Q: What does PBE give for a (010)-oriented surface of sinoite (disilicon dinitride oxide) (thickness t = 5.5 Å)?
A: The electron affinity (EA) is 3.76 eV.

Task: estimate the r²SCAN result for the neutral N interstitial in HfB2 (hafnium diboride) [#164] (54-atom simulation cell, B-rich chemical potentials).
Answer: formation enthalpy 3.95 eV

Task: estimate the rVV10 result for a sheet of Tl2O (thallium(I) oxide) [#166] (layer count 2).
Answer: cleavage energy E_cl 0.44 J/m^2

Task: estimate the PBEsol result for As2Ga3InP2 [#6].
Answer: volumetric mass density 4.918 g/cm3, avg. NN distance r_NN 2.397 Å, cell length a 6.574 Å, lattice parameter b 3.988 Å, c lattice constant 6.901 Å and β (conventional cell) 90.10 degrees

Q: What does PBEsol give for Co-site Fe in Cl2CoH4O2 [#12] (sublattice concentration 1/4)?
A: The substitution energy is -0.45 eV.

Task: estimate the r²SCAN result for a (100)-oriented surface of PbSnSe2 (lead tin selenide) [#129] (thickness t = 6.5 Å).
Answer: calculated band gap 0.63 eV

Q: What does LDA (VWN) give for AlGaH6 (aluminum gallium hydride) [#74]?
A: The calculated band gap is 0.81 eV.

Q: What does PBE+D3(BJ) give for In-site Zn in InGa3Se4 (indium gallium selenide) [#156] (sublattice concentration 1/4)?
A: The substitution energy is 0.58 eV.

Task: estimate the PET-OMAD-S+D3(BJ) (machine-learned potential) result for WMo2S6 (tungsten molybdenum sulfide) [#8].
Answer: cell volume per atom 16.3 Å^3/atom

Q: What does PBEsol give for Hf-site Zr (10-fold site) in a sheet of Hf2S3Te3 (+1% in-plane biaxial strain, 12.5% Zr doping)?
A: The thickness between the outermost atoms is 6.416 Å, the ⟨d_NN⟩ (dopant site, 2-fold coordination) is 2.599 Å and the change in the in-plane area per atom is 0.000 %.

Task: estimate the PBE result for the CGeSn2 (11-20) surface [#156] (thickness t = 3.9 Å).
Answer: E_vac − E_VBM 4.16 eV

Task: estimate the PBE result for a (010) film of TiSi (titanium monosilicide) (thickness of about 8 Å, with substitution of the outermost Ti by Zr).
Answer: DOS within ~0.2 eV of E_F 0.634 states/eV per atom

Q: What does PBEsol give for a (10-10)-oriented surface of ScInF6 (scandium indium fluoride) [#148] (thickness t = 4.9 Å) (remark: doubtful: the cells may differ in a second way, such as a distortion that only some of them made, so their differences needn't come from the stated change)?
A: The slab thickness between the outermost nuclei is 5.496 Å.

Q: What does PET-OMat-S (machine-learned potential) give for Co3Pt3Ni2 intermetallic [#160]?
A: The B_0 is 195 GPa.

Task: estimate the LDA result for a neutral O vacancy in Y2O3 [R-3c] (30-atom cell).
Answer: calculated largest energy gap near the Fermi level 2.771 eV and calculated HOMO-LUMO gap 1.134 eV
When undoped Y2O3 (Ia-3) is measured, the band gap is 5.6 eV (approximate value).

Task: estimate the HSE06 result for a sheet of Br4Cl2Mg3.
Answer: calculated band gap 6.47 eV

Q: What does HSE06@PBE give for the (010) surface of GeSiN2O [Cc] (5.7 Å film)?
A: The calculated band gap is 3.28 eV.

Q: What does HSE06 give for the Bi2S3Sb2Te3 (010) surface [#8] (thickness t = 4.1 Å)?
A: The calculated band gap is 2.14 eV.

Task: estimate the PBEsol result for a (100)-oriented surface of YNiSi3 (yttrium nickel silicide) [#65] (thickness t = 7.8 Å).
Answer: DOS within ~0.2 eV of E_F 0.462 states/eV per atom

Task: estimate the MACE-MPA-0 (machine-learned potential) result for As4GaIn5PSb [#6].
Answer: G_Hill 21.11 GPa, E_Hill 55.54 GPa, maximum zone-centre phonon frequency ω_max of the modelled cell 296.5 1/cm, energy relative to the composition-weighted average of In5GaP2As4 and In5GaSb2As4 in their Pm forms 16.20 meV/atom, Poisson's ratio (Voigt–Reuss–Hill average) 0.316 and empirically predicted hardness H_V 3.187 GPa

Task: estimate the PET-MAD-S 1.6 (machine-learned potential) result for ZrSnS4 (zirconium tin sulfide) [#74].
Answer: B_0 43 GPa

Task: estimate the MACE-MPA-0 (machine-learned potential) result for a sheet of Hf3S5Se (remark: doubtful: the cell and its end members may not have kept one structure).
Answer: ΔE_mix vs. isostructural 2D HfS2 and 2D HfSe2 0.307 meV/atom

Task: estimate the MACE-MPA-0 (machine-learned potential) result for AlNbO4 (aluminum niobate) [#36].
Answer: E_form -2.74 eV/atom

Task: estimate the LDA result for the (110) surface of NiSiAs [F-43m] (7.9 Å film).
Answer: surface energy per unit area 0.86 J/m^2

Task: estimate the PBE result for the (100) surface of CdMnTe2 [Pmn21] (6.9 Å film) (remark: not the ground state).
Answer: surface energy per unit area 0.25 J/m^2

Q: What does revPBE give for Zr3N4 [Fd-3m]?
A: The cell volume per atom is 13.9 Å^3/atom.
In the lab, Zr3N4 (I-43d) shows a volume of 10.94 Å³/atom (diffraction).

Q: What does PBE+D3(BJ) give for Br2InNbP2 [#6] (remark: without LO-TO splitting)?
A: The ω_max(Γ) is 398 1/cm.

Q: What does PBEsol give for HfO7SiY2 [#8]?
A: The min. internuclear distance is 1.635 Å.

Q: What does HSE06 give for a (100)-oriented surface of Al2GaAs3 (aluminum gallium arsenide) [#119] (thickness t = 6.0 Å)?
A: The E_vac − E_VBM is 5.68 eV.

Q: What does PBE give for In substituting for Zn (site 5 of 6) in Zn6S5Te [Cm] (1 in 12)?
A: The cell length a is 20.79 Å, the lattice parameter b is 3.981 Å, the c lattice constant is 6.871 Å, the ⟨d_NN⟩ (dopant site, 4-fold coordination) is 2.661 Å and the relative change in volume per atom is 3.709 %.

Task: estimate the PBE result for the O3-sodium ferrite (11-20) surface (thickness t = 9.2 Å) (remark: not the ground state).
Answer: electron affinity (EA) 3.36 eV

Q: What does PBE give for the 2H-aluminum nitride (11-20) surface (thickness t = 11.0 Å)?
A: The surface energy per unit area is 2.21 J/m^2.